Computed values

DFT (r2SCAN) gives O1 Si1 Ti3 (space group Cmcm) a volume of 13.0 Å³ per atom. DFT (r2SCAN) gives V2Pd8Au (space group C2/m) a volume of 14.9 Å³ per atom. r²SCAN+rVV10 gives Ag1 Br4 Cs5 (space group I4/mmm) a volume of 47.8 Å³ per atom. DFT (r2SCAN) gives Zr12IrIn3 (space group P4/mmm) a volume of 21.8 Å³ per atom. DFT (r2SCAN) gives La5 Sb1 (space group Cmmm) a volume of 33.8 Å³ per atom. r²SCAN+rVV10 gives Cl4 H2 Pr1 Tb1 (space group P-6m2) a volume of 20.7 Å³ per atom. r²SCAN+rVV10 gives C18H18CuN8O16 (space group P-1) a volume of 9.6 Å³ per atom. r²SCAN+rVV10 predicts that Fr2 Ga1 Na1 P2 (space group Ibam) has a volume of 29.9 Å³ per atom. DFT (r2SCAN) predicts that Li3 Nd1 Sb2 (space group P-3m1) has a volume of 22.4 Å³ per atom. DFT (r2SCAN) gives Cu1 Ga4 Pt1 Y2 (space group Amm2) a volume of 17.9 Å³ per atom. DFT (r2SCAN) gives As3 La2 Ni1 Pd4 (space group P-4m2) a volume of 19.1 Å³ per atom. DFT (r2SCAN) predicts that Sc3PtAu2 (space group P4/mmm) has a volume of 18.8 Å³ per atom. r²SCAN+U predicts that Co3 Fe1 Li3 O8 (space group C2/m) has a volume of 8.6 Å³ per atom. r²SCAN+rVV10 predicts that K2 Te2 Tl1 (space group Ibam) has a volume of 39.9 Å³ per atom. DFT (r2SCAN) gives Ba1 Ca2 Mg2 Sn2 (space group R-3m) a volume of 31.1 Å³ per atom. DFT (r2SCAN) predicts that C1 O2 Y3 (space group Immm) has a volume of 14.7 Å³ per atom. r²SCAN+rVV10 predicts that Br1 I1 Rb1 (space group I4/mmm) has a volume of 42.3 Å³ per atom. r²SCAN+rVV10 gives C12H18N4NiO3 (space group P-1) a volume of 8.0 Å³ per atom. DFT (r2SCAN) predicts that Ga5 Ir6 Zn1 (space group Cmmm) has a volume of 13.7 Å³ per atom. r²SCAN+rVV10 predicts that F2 H4 N2 Zr1 (space group C2/m) has a volume of 9.9 Å³ per atom. r²SCAN+rVV10 predicts that BaHfAs2 (space group R-3m) has a volume of 26.3 Å³ per atom. DFT (r2SCAN) predicts that Cu1 Ru1 Ti2 (space group P4/mmm) has a volume of 14.3 Å³ per atom. DFT (r2SCAN) gives ScAuAl4Ge2 (space group R-3m) a volume of 18.9 Å³ per atom. DFT (r2SCAN) gives Na2 O7 Pd3 (space group P-1) a volume of 12.8 Å³ per atom. DFT (r2SCAN) gives Al1 Ba2 Ge2 (space group Ibam) a volume of 32.2 Å³ per atom. r²SCAN+rVV10 gives Hf1 I7 In3 (space group Cm) a volume of 41.4 Å³ per atom. DFT (r2SCAN) predicts that Au3 In2 Sb2 (space group C2/m) has a volume of 24.1 Å³ per atom. DFT (r2SCAN) gives La2GaSi3 (space group Pmm2) a volume of 22.1 Å³ per atom. DFT (r2SCAN) predicts that ordered Hf0.5Zr0.5CuGe2 (space group P4mm) has a volume of 16.3 Å³ per atom. DFT (r2SCAN) gives MoNi3Pt (space group P-1) a volume of 12.5 Å³ per atom. DFT (r2SCAN) gives Cs2LiCr(CN)6 (space group P21/c) a volume of 19.1 Å³ per atom. When it is measured, the volume is 19.45 Å³/atom (diffraction). DFT (r2SCAN) predicts that Fe1 Ni4 Zn3 (space group P4/mmm) has a volume of 11.5 Å³ per atom.